First-principles data

| Formula | Symmetry | Case | Theory | Remark | Result | experimental value |
|---|---|---|---|---|---|---|
| thortveitite-type In2Ge2O7 | C2/m | -1% uniaxial strain along [010] | HSE06@PBE | - | calculated minimum vertical band gap 3.788 eV | unstrained In2Ge2O7 (C2/m): band gap = 4.43 eV |
| FeSn | P6/mmm | on the lattice of FeGe | DFT-PBE | - | average nearest-neighbor distance ⟨d$_{NN}$⟩ 2.479 angstrom; average nearest-neighbor distance at the 6-coordinate Sn site 2.479 angstrom | - |
| InGa$_3$Se$_2$S$_2$ | P3m1 | - | optB88-vdW | - | volume per atom 25.5 Å3/atom | - |
| rutile TiO2 | P42/mnm | +1.5% biaxial strain in the (001) plane | PET-OMat-S (machine-learned potential) | - | volume per atom 10.9 Å3/atom | unstrained TiO2 (P42/mnm): volume = 10.41 Å³/atom (diffraction) |
| hexagonal La2O3 | P-3m1 | - | AM05 | - | calculated minimum vertical band gap 3.947 eV | La2O3 (C-form, Ia-3): optical gap = 5.6 eV (film, onset of strong absorption, UV absorption edge) |
| Ag$_2$Ga$_3$Al$_3$ | P-4m2 | - | WC | - | DOS within ~0.2 eV of E$_F$ 0.352 states/eV per atom | - |
| Re$_2$Zn | I4/mmm | on the lattice of Re2Al | DFT-PBEsol | - | calculated band-gap energy 0.00 eV | - |
| NiCu | Pm-3m | at 12 GPa | PW91 | - | volume per atom 10.7 Å3/atom | - |
| TaVSe$_5$ | I4mm | at 2 GPa | DFT-r2SCAN | doubtful | largest on-site spin moment 1.038 Bohr magnetons | - |
| Sn$_2$Ge$_2$STe$_3$ | Cm | -1% biaxial strain in the (010) plane | DFT-PBE | - | volume per atom 28.3 Å3/atom | - |
| SnSc2Se4 | - | sheet | PET-OMat-S (machine-learned potential) | doubtful: it includes the strain energy of another functional's geometry | formation energy -1.27 eV/atom | - |
| LuGa$_2$AlO$_6$ | R3 | - | DFT-PBE | doubtful: it includes the strain energy of another functional's geometry | formation energy -2.44 eV/atom | - |
| SrSi$_2$ | P6/mmm | - | DFT-r2SCAN | without LO-TO splitting | highest phonon wavenumber at q = 0 (without LO–TO splitting) 412 cm⁻¹ | - |
| PdNi$_2$ | Immm | - | DFT-PBEsol | - | DOS within ~0.2 eV of E$_F$ 1.625 states/eV per atom; average band velocity magnitude at E$_F$ 2.472 10⁵ m/s; spin polarisation of the electronic states near the Fermi level -80.61 %; largest on-site spin moment 0.702 Bohr magnetons | - |
| Pt$_2$AuAg | P2/m | - | revPBE | - | volume per atom 16.9 Å3/atom | - |
| WMoO$_6$ | Pmma | - | PET-OMat-S (machine-learned potential) | without LO-TO splitting | highest phonon wavenumber at q = 0 (without LO–TO splitting) 993 cm⁻¹ | - |
| Cs$_2$AgBiBr$_6$ | P4/mmm | P4/mmm order with 33% unlike pairs | DFT-PBE | - | volume per atom 39.1 Å3/atom | - |
| MgNiTi$_2$O$_6$ | R3 | +2% biaxial strain in the (0001) plane | PBEsol+U | - | largest on-site spin moment 1.747 Bohr magnetons | - |
| NbMo | Imma | on the lattice of WMo | DFT-PBE | - | average nearest-neighbor distance ⟨d$_{NN}$⟩ 2.722 angstrom; average nearest-neighbor distance at the 8-coordinate Nb site 2.763 angstrom | - |
| Mg$_5$Zn$_2$O$_7$ | C2/m | -1.5% biaxial strain in the (100) plane | rigid-ion Morse (force field) | - | elastic strain energy 4.850 meV/atom; average in-plane stress (tensile positive) -5.642 GPa | - |
| VTaO$_4$ | I-4m2 | -1% biaxial strain in the (110) plane | DFT-PBEsol | - | DOS within ~0.2 eV of E$_F$ 0.519 states/eV per atom; spin polarisation of the electronic states near the Fermi level 91.13 %; largest on-site spin moment 1.752 Bohr magnetons; elastic strain energy 1.720 meV/atom; average in-plane stress (tensile positive) -1.718 GPa | - |
| Y3Sc4N7 | R-3m | R-3m order with 14% unlike pairs | DFT-r2SCAN | - | energy relative to the ordered R3m structure 1.419 meV/atom | - |
| Bi$_2$FeAlO$_6$ | Amm2 | - | DFT-PBEsol | not the ground state | formation energy -1.69 eV/atom | - |
| Hf$_3$S$_4$Se$_2$ | - | 2D sheet | WC | - | m$_h$* (harmonic average over directions) 0.210 mₑ | - |